DFT results

- ordered Hf0.5Zr0.5Se2 in P-3m1, (0001) plane strained biaxially by -1%: DFT-r2SCAN calculated minimum direct band gap 1.310 eV
- BaCaHf2O6 in P4/mmm: vdW-DF-cx calculated minimum direct band gap 3.855 eV
- Ga4SeS3 in P3m1: HSE06@PBE calculated minimum direct band gap 2.153 eV
- ordered Cd0.5Zn0.5Te in P3m1, under uniaxial strain of -1% in the [11-20] direction: DFT-PBE calculated minimum direct band gap 0.591 eV
- Ag2BiO3 in Pc, +3.38% [100]/[010] shear strain: vdW-DF-cx calculated minimum direct band gap 0.754 eV [experiment: Ag2BiO3 (Pnn2): optical gap 1.25 eV (roughly, at an unstated temperature, by spectroscopic ellipsometry, on a polycrystal)]
- Al4B4N7As in Pmm2: DFT (LDA) calculated minimum direct band gap 1.358 eV
- Ga4Al2P3Sb3 in Pm: r2SCAN0 calculated minimum direct band gap 1.183 eV
- AlTaO4 (aluminium tantalate) in P-4m2, P = 8 GPa: r2SCANh calculated minimum direct band gap 4.345 eV